First-principles data

* Ca2Ag7AuP4 [Pm], -1.2% biaxial strain in the (001) plane: r²SCAN average volume per atom 18.5 Å³ per atom
* orthorhombic SnMn4Sr2Si3 [No. 38]: r²SCAN net spin moment 0.90 μB per atom
* rhombohedral Pb2ZnFeO6 [No. 146]: r²SCAN density of states within about 0.2 eV of the Fermi energy 0.181 states/eV per atom, spin polarisation near the Fermi level -82.54 %, maximum local spin moment 3.977 μ_B
* rhombohedral Al4Fe2Mn [No. 166], at 10 GPa: GGA-PBEsol (remark: doubtful) density of states within about 0.4 eV of the Fermi energy 0.433 states/eV per atom, maximum local spin moment 2.694 μ_B
* Ca2PdPt5Al4 [Cmmm]: HSE06 ΔHf -1.16 eV/atom
* hexagonal Sn2Rh3Ba [No. 191]: PBEsol+DMFT maximum PM-phase persistent d-shell moment 0.041 μ_B, largest equal-time local magnetic moment of any d shell 1.097 μ_B, quasiparticle mass enhancement 1/Z 1.101
* trigonal Zr2NaCl6 [No. 162]: HSE06 calculated bandgap 0.00 eV
* tetragonal GePbC [No. 109]: HSE12 average volume per atom 20.4 Å³ per atom
* orthorhombic YSeCl [No. 59]: LMBJ calculated minimum direct energy gap 3.212 eV
* Ti4RuCo4Ni [P4/mmm], -0.75% biaxial strain in the (001) plane: PET-OMat-S (machine-learned potential) energy difference ΔE with respect to the unstrained lattice 1.526 meV atom⁻¹, mean in-plane normal stress in the tension-positive convention -2.524 GPa
* orthorhombic VNbTi2Si4 [No. 47], -4.5% biaxial strain in the (010) plane: TPSS density of states within about 0.2 eV of the Fermi energy 0.442 states/eV per atom
* CsKCu2C4 [P4/mmm]: HSEsol calculated minimum direct energy gap 3.033 eV
* TiNi2Ga [P4/mmm]: HSEsol (remark: without LO-TO splitting) highest-frequency Γ mode without LO–TO splitting 306 cm-1
* C6H14N4O4S2 [P-1]: HSE06+D3 lattice parameter a 6.023 Å, unit-cell edge length b 7.488 Å, length of lattice vector c 8.379 Å, D_calc 1.462 g/cm3, mean nearest-neighbour distance 1.145 Å, minimum distance from O to its nearest neighbors 1.210 Å; vs expt.: a = 6.101, b = 7.645, c = 8.446 Å (single crystal, 300 K, single-crystal X-ray diffraction, on the paper's own axes)
* monoclinic AlGa3Au2Ca2 [No. 8], +1.2% uniaxial strain along [100]: MACE-MPA-0 (machine-learned potential) energy difference ΔE with respect to the unstrained lattice 0.804 meV atom⁻¹, σ_uniaxial (tensile > 0) 1.056 GPa
* tetragonal Ni3Rh2Fe3Mn2 [No. 123]: GGA-PBEsol D_calc 9.601 g/cm3, mean nearest-neighbour distance 2.488 Å, lattice parameter a 2.544 Å, length of lattice vector c 17.62 Å, average nearest-neighbor distance at the 12-coordinate Rh site 2.564 Å
* monoclinic LuIBr [No. 11]: HSE06+D3(BJ) ΔHf -1.69 eV/atom
* trigonal Ag2SrTe2 [No. 164]: LDA calculated bandgap 0.63 eV
* tetragonal BiScBa2N6 [No. 123], +2.4% uniaxial strain along [110], other dimensions held: CHGNet 0.3.0 (machine-learned potential) energy difference ΔE with respect to the unstrained lattice 3.529 meV atom⁻¹, σ_uniaxial (tensile > 0) 2.761 GPa
* monoclinic WNb2SiGe5 [No. 5]: GGA-PBEsol calculated bandgap 0.00 eV
* rhombohedral PtCo3Ir [No. 160]: GGA-PBEsol net spin moment 1.11 μB per atom
* cubic Ni3Ge [No. 225]: HSE06 density of states within about 0.2 eV of the Fermi energy 0.453 states/eV per atom, average Fermi velocity 7.034 10⁵ m/s
* rock-salt HgO [Fm-3m]: HSE06+D3(BJ) (remark: doubtful: it includes the strain energy of another functional's geometry) energy relative to the Pnma phase 138.5 meV atom⁻¹
* cubic ZrTlAg3S4 [No. 215], +1% biaxial strain in the (001) plane, other dimensions held: DD-PBE0 calculated bandgap 3.07 eV
* CoNi2Pd [P4/mmm], +2% biaxial strain in the (001) plane: LDA net spin moment 0.81 μB per atom
* orthorhombic Ir10TiTa [No. 47]: MS-B86bl density of states within about 0.4 eV of the Fermi energy 0.746 states/eV per atom
* cubic RuTiSr2O6 [No. 225]: GGA-PBEsol elastic constant C44 88.75 GPa, maximum local spin moment 1.116 μ_B, Poisson's ratio νH in the Hill approximation 0.274, speed of sound (longitudinal, polycrystalline) 7.419 km/s, shear sound speed (polycrystalline) 4.139 km/s, θD from the mean sound velocity 602.3 K
* YMnC [P42/mmc]: GGA-PBEsol (remark: not the ground state) bulk modulus B0 111 GPa
* orthorhombic Ga3InPNSb2 [No. 25]: PET-OMAD-S (machine-learned potential) θD from the mean sound velocity 241.8 K
* dehydroxylated pyrophyllite (Al2Si4O11): r2SCAN+D3(BJ) average volume per atom 12.8 Å³ per atom; vs expt.: volume 13.06 Å³/atom (diffraction)
* cubic barium aluminum niobate [No. 225], +2% biaxial strain in the (111) plane: SevenNet-l3i5+D3(BJ) (machine-learned potential) average volume per atom 13.3 Å³ per atom
* Ge3TeSeS4, sheet, on the lattice of Sn3TeSeS4: LDA calculated bandgap 0.28 eV